First-principles data

HSE06+D3(BJ) gives monoclinic C6F4I2 [P21/c, monoclinic] a computed lowest direct bandgap of 4.033 eV and a hole conductivity effective mass (directional harmonic mean) of 1.785 m₀.
HSE06+D3 predicts that triclinic C10H10Au2Cl2N2O2 [P-1, triclinic] has a computed lowest direct bandgap of 3.202 eV.
HSE06+D3 predicts that SeS [P1] (at 6 GPa) has a computed lowest direct bandgap of 1.971 eV and a hole conductivity effective mass (directional harmonic mean) of 0.311 m₀.
DFT-r2SCAN predicts that orthorhombic BaSi2 ((010)-plane biaxial strain: +1.5%, cell clamped out of plane) has a computed lowest direct bandgap of 1.214 eV. Experimentally, BaSi2 (Pnma) has a smallest direct gap of 1.39 eV (film, 500 nm, 295 K, direct absorption edge from photocurrent spectrum).
HSE06+D3(BJ) predicts that triclinic C18H12N4 [P-1, triclinic] has a computed lowest direct bandgap of 2.184 eV.
DFT-r2SCAN gives monoclinic Pb4Cs4I3Cl9 [Pm, monoclinic] ((100)-plane biaxial strain: +3%) a computed lowest direct bandgap of 3.038 eV.
DFT-HSE06 gives alamosite (PbSiO3) a computed lowest direct bandgap of 4.301 eV.
TPSSh gives Al2Se3 [Pna21] (-0.8% uniaxial strain along [100]) a computed lowest direct bandgap of 1.903 eV. Experiment gives unstrained Al2Se3 (wurtzite, P63mc) a band gap of 3.1 eV (298 K).